{"compound": "TiBe12", "space_group": "I4/mmm", "method": "DFT-r2SCAN", "highest phonon frequency ω_max [cm^-1]": 872, "phonon band center [cm^-1]": 497, "Debye temperature θD from the average phonon frequency [K]": 953, "max. phononic bandgap width [cm^-1]": 0, "zero-point energy (ZPE) [meV atom⁻¹]": 92.4, "specific isochoric heat capacity cv at T = 298 K [kJ/(kg K)]": 1.31}
{"compound": "GdBi2AuO6", "space_group": "P2/m", "method": "DFT-r2SCAN", "highest phonon frequency ω_max [cm^-1]": 625, "highest longitudinal-optic mode frequency at the Brillouin zone centre [cm^-1]": 616, "phonon band center [cm^-1]": 282, "Debye temperature θD from the average phonon frequency [K]": 541, "max. phononic bandgap width [cm^-1]": 0, "zero-point energy (ZPE) [meV atom⁻¹]": 52.4}
{"compound": "Sr3CrNb2O9", "space_group": "P-3m1", "method": "r2SCAN+U", "remark": "has imaginary modes; may be too low, without LO-TO splitting", "highest phonon frequency ω_max [cm^-1]": 811}
{"compound": "SnSe2", "space_group": "I-42d", "method": "r2SCAN+rVV10", "highest phonon frequency ω_max [cm^-1]": 256, "highest longitudinal-optic mode frequency at the Brillouin zone centre [cm^-1]": 253, "phonon band center [cm^-1]": 135, "Debye temperature θD from the average phonon frequency [K]": 258, "max. phononic bandgap width [cm^-1]": 52, "zero-point energy (ZPE) [meV atom⁻¹]": 25.0, "experimental value": "SnSe2 (1T, CdI2-type, P-3m1): Debye temperature 180 K (powder, calorimetric, low-temperature heat capacity)"}